{"formula": "FeBN2", "sg": "P-3m1", "xc": "rev-vdW-DF2", "E_f [eV per atom]": -0.5}
{"formula": "rhombohedral Al4C3", "xc": "PBEsol", "calculated band gap [eV]": 1.2, "experiment": "band gap 2.3 eV (single crystal, optical absorption)"}
{"formula": "In2GdLu", "sg": "No. 225", "xc": "r²SCAN", "net magnetization [μB/atom]": 1.9}
{"formula": "Pb3Zr2O7", "sg": "I4/mmm", "xc": "PBE", "remark": "without LO-TO splitting", "highest Γ-point phonon frequency [cm^-1]": 668}
{"formula": "Fe2BiTiO6", "sg": "No. 146", "case": "uniaxial strain ∥ [1-100]: +1.6%", "xc": "PBEsol", "remark": "not the ground state", "near-Fermi-level density of states (DOS, window half-width ≈ 0.2 eV) [states/eV per atom]": 0.572, "spin polarisation in the vicinity of the Fermi level [%]": -99.33, "highest spin magnetic moment among all atomic sites [μ_B]": 3.490, "energy difference ΔE with respect to the unstrained lattice [meV atom⁻¹]": 1.321, "stress along the uniaxial loading direction (positive for tension) [GPa]": 2.350}
{"formula": "GaInSeTe", "case": "free-standing 2D crystal, biaxially strained in plane by -1.2%", "xc": "AM05", "electron effective mass [m0]": 0.16}
{"formula": "AgAl5", "sg": "C2/m", "xc": "PBE", "average nearest-neighbor distance at the 12-coordinate Ag site [Å]": 2.879}
{"formula": "Os", "sg": "P63/mmc", "case": "+0.75% biaxial strain in the (0001) plane", "xc": "PET-OMat-S (machine-learned potential)", "average volume per atom [Å^3/atom]": 15, "experiment": "unstrained Os (P63/mmc): volume 13.98 Å³/atom (diffraction)"}
{"formula": "Ni2RuCoGe4", "sg": "No. 6", "case": "uniaxial strain ∥ [010]: +2.4%", "xc": "PBEsol", "maximum first-shell bond length around cobalt [Å]": 2.545, "⟨ε⊥⟩ [%]": -0.846}
{"formula": "MoWTa", "sg": "No. 107", "xc": "PBEsol", "a-axis length [Å]": 3.175, "unit-cell parameter c [Å]": 9.596, "ρ [g/cm^3]": 15.81, "avg. NN distance rNN [Å]": 2.734}
{"formula": "ZnCdCaSe3", "sg": "No. 156", "xc": "MACE-MPA-0 (machine-learned potential)", "average volume per atom [Å^3/atom]": 30}
{"formula": "NbSTe", "sg": "No. 187", "xc": "optB88-vdW", "remark": "doubtful: it includes the strain energy of another functional's geometry", "E_f [eV per atom]": -0.7}
{"formula": "AlLuLa2O6", "sg": "No. 148", "case": "(0001) in-plane biaxial strain of -0.75%", "xc": "PBE", "a-axis length [Å]": 5.674, "unit-cell parameter c [Å]": 13.76, "ρ [g/cm^3]": 7.479, "avg. NN distance rNN [Å]": 2.049, "shortest Lu–neighbor distance in the first coordination shell [Å]": 2.166, "maximum first-shell bond length around lutetium [Å]": 2.166}
{"formula": "BaSrHfNbO6", "sg": "P42/mmc", "xc": "PBE", "average volume per atom [Å^3/atom]": 14}
{"formula": "YAuO2", "sg": "No. 156", "xc": "PBE", "near-Fermi-level density of states (DOS, window half-width ≈ 0.2 eV) [states/eV per atom]": 0.268, "mean carrier speed at the Fermi energy [10⁵ m/s]": 3.746}
{"formula": "WReS4", "sg": "P-6m2", "case": "at 1.5 GPa", "xc": "PW91", "net magnetization [μB/atom]": 0.0}